Calculated properties

In the lab, Tl4CdI6 (P4/mnc) shows a volume of 37.12 Å³/atom (diffraction). According to r2SCAN, Tl4CdI6 (No. 128) has a cell volume per atom of 39 Å^3/atom.

In the lab, Cs2Ba3(P2O7)2 (P212121) shows a volume of 17.60 Å³/atom (296 K, diffraction). According to RPBE, Cs2Ba3(P2O7)2 (No. 19) has a cell volume per atom of 20 Å^3/atom.

In experiments on Be2B (Fm-3m), the volume is 8.49 Å³/atom (diffraction). At the r2SCAN level, antifluorite Be2B (Fm-3m) shows a cell volume per atom of 8 Å^3/atom.

Experiment gives Zn3As2 (P42/nmc) a volume of 20.33 Å³/atom (diffraction). At the vdW-DF-cx level, Zn3As2 (No. 137) shows a cell volume per atom of 20 Å^3/atom.

In the lab, Cs2CdSn3Se8 (P212121) shows a volume of 33.44 Å³/atom (293 K, diffraction). At the LDA level, Cs2CdSn3Se8 (No. 19) shows a cell volume per atom of 31 Å^3/atom.

Experiment gives Re2O7 (P212121) a volume of 14.38 Å³/atom (diffraction). According to LDA, Re2O7 (No. 19) has a cell volume per atom of 13 Å^3/atom.

In the lab, TlAsS2 (P21/c) shows a volume of 25.76 Å³/atom (diffraction). At the RPBE level, lorándite TlAsS2 (remark: it relaxed far from the starting structure) shows a cell volume per atom of 38 Å^3/atom.

When Re2P (Pnma) is measured, the volume is 13.62 Å³/atom (diffraction). At the MS2 level, Re2P (No. 62) shows a cell volume per atom of 13 Å^3/atom.

As measured, RbI (Fm-3m) has a volume of 49.21 Å³/atom (diffraction). According to optB86b-vdW, rock salt RbI has a cell volume per atom of 49 Å^3/atom.

According to revPBE+D3, NbMn2 Laves phase has a cell volume per atom of 13 Å^3/atom.

At the rev-vdW-DF2 level, A15 Mo3Al (Pm-3n) shows a cell volume per atom of 15 Å^3/atom.

Experiment gives CuI (F-43m) a volume of 27.74 Å³/atom (diffraction). According to MACE-MPA-0 (a learned potential that was trained on PBE), at its own relaxed structure and not DFT's, γ-CuI has a cell volume per atom of 28 Å^3/atom.